DFT results

Compound  Symmetry  Case  Method  Remark  Result  observed
alpha-Ge3N4  -  -  SevenNet-l3i5 (machine-learned potential)  -  formation energy per atom -0.09 eV atom⁻¹  Ge3N4 (phase not stated): formation enthalpy = -15.7 kcal/mol (298 K)
ordered Mg0.25Cd0.25Zn0.5O  Pmm2, #25  under biaxial strain of -3% in the (100) plane, other dimensions fixed  HSE06@PBE  -  computed band gap 2.56 eV  -
FePt  Pm-3m, #221  -  WC  not the ground state  average DOS within approximately ±0.2 eV of the Fermi level 1.377 states/eV per atom; mean Fermi speed 3.065 10⁵ m/s; spin polarisation near the Fermi level -81.01 %; highest spin moment of any atom 3.009 Bohr magnetons  FePt (CuAuI type, P4/mmm): ordered moment = 2.8 μB (for Fe, 300 K, ordered, moment parallel to c, neutron diffraction)
Hf5C2N3  C2/m  -4.5% biaxial strain in the (001) plane, other dimensions held  GGA-PBE  -  mean nearest-neighbor separation 2.194 Å; shortest C–neighbor distance in the first coordination shell 2.189 Å; longest center-to-vertex distance in the C coordination polyhedron 2.268 Å  -
Zr3AlN  Cmcm, #63  -  GGA-PBE  -  formation energy per atom -1.01 eV atom⁻¹  -
Sr2NCl  R-3m, #166  -  PET-MAD-S 1.6 (machine-learned potential)  -  average volume per atom 23.2 Å3/atom  volume = 22.81 Å³/atom (diffraction)
Nd3Fe5HfO14  P321, #150  -  PBE+U  -  formation energy per atom -2.68 eV atom⁻¹  -
SiSeCl2  C2/m, #12  -  GGA-PBE  doubtful  average DOS within approximately ±0.2 eV of the Fermi level 0.157 states/eV per atom  -
KBaAu2Al2  Cm, #8  -  GGA-PBE  -  average DOS within approximately ±0.2 eV of the Fermi level 0.406 states/eV per atom  -
PbSiGe6  Amm2, #38  -  PBEsol+D3  -  average volume per atom 24.3 Å3/atom  -
Zn3Al5  P2/m, #10  cell parameters taken from Cd3Al5  r2SCAN meta-GGA  -  computed band gap 0.00 eV  -
body-centered cubic Ru  -  at 4 GPa  GGA-PBEsol  -  average volume per atom 13.6 Å3/atom  Ru (P63/mmc) at ambient pressure: volume = 13.55 Å³/atom (diffraction)
ordered Rb0.5K0.5O4Br  R3m, #160  -  HSE06@PBE  -  computed band gap 4.95 eV  -
Li2HfWO6  R3, #146  -  GGA-PBE  doubtful  effective mass of electrons 1.43 mₑ  -
V2Se5  Pbam, #55  at 10 GPa  GGA-PBEsol  -  cell parameter a 7.538 Å; lattice constant b 8.833 Å; c-axis lattice parameter 3.990 Å; theoretical density 6.209 g/cm3; mean nearest-neighbor separation 2.312 Å; average distance from the Se site to the atoms in its nearest-neighbour shell 2.325 Å  -
Pd6GeSi2  P-62m, #189  uniaxial [11-20] strain of +1.5%  DFT-LDA  -  average volume per atom 13.9 Å3/atom  -
PdTe2  -  sheet, +1% biaxial strain in its plane  GGA-PBEsol  -  softest optical mode frequency at q = 0 (negative if unstable) 64.04 1/cm  -
ordered Cd0.25Hg0.5Zn0.25Te  Pmm2, #25  -  GGA-PBEsol  -  cell parameter a 4.522 Å; lattice constant b 9.075 Å; c-axis lattice parameter 6.404 Å; theoretical density 6.884 g/cm3; mean nearest-neighbor separation 2.728 Å  -
Ti8CN3  P2/m, #10  -  PET-MAD-S 1.6 (machine-learned potential)  -  softest optical mode frequency at q = 0 (negative if unstable) 131.2 1/cm  -
ordered Ga0.5Al0.5N  P3m1, #156  uniaxial [1-100] strain of -1%  GLLB-SC  -  computed min. direct gap 4.137 eV  -
CuPt-ordered Ga2PAs  R3m  +0.8% uniaxial strain along [0001]  GGA-PBE  without LO-TO splitting  maximum zone-center phonon frequency (no LO-TO splitting) 332 1/cm  -
CsBrF6  R-3  -  PBE0@PBE  -  computed band gap 6.10 eV  -
ordered LaCl1.5I1.5  Amm2, #38  -  PBE+D3(BJ)  -  softest optical mode frequency at q = 0 (negative if unstable) 54.09 1/cm; mean electronic dielectric constant ε∞ 5.079  -
ZrTi2PdSi4  Pm, #6  -  rSCAN  -  computed band gap 0.00 eV  -
Li2PbNAs  P4/mmm, #123  +0.5% equibiaxial strain in (001)  MACE-MPA-0 (machine-learned potential)  without LO-TO splitting  maximum zone-center phonon frequency (no LO-TO splitting) 479 1/cm  -
Mo5Co3Pt2  P4/mmm, #123  -  MACE-MPA-0 (machine-learned potential)  -  bulk modulus K 280 GPa  -
V7Fe3B8  P6/mmm  -  GGA-PBE  -  cell parameter a 7.891 Å; c-axis lattice parameter 3.057 Å  -
ordered In0.5Ga0.25Al0.25Sb  Pm, #6  -  PET-OMAD-S (machine-learned potential)  without LO-TO splitting  maximum zone-center phonon frequency (no LO-TO splitting) 306 1/cm  -
W2MoO9  Cmmm, #65  -0.8% equibiaxial strain in (001)  GGA-PBEsol  doubtful: the gap is so narrow that the bands may be inverted  hole effective mass mh* harmonically averaged over directions 1.846 mₑ  -
ordered Mg0.5Cd0.5In2Se4  F-43m, #216  -  r2SCAN meta-GGA  -  hole effective mass mh* harmonically averaged over directions 0.876 mₑ  -
KAu2BN2  I4/mmm  -  PBE+D3  doubtful: it includes the strain energy of another functional's geometry  formation energy per atom 0.39 eV atom⁻¹  -
Al3Sb2As  P3m1, #156  -  DFT-LDA  -  bulk modulus K 61 GPa  -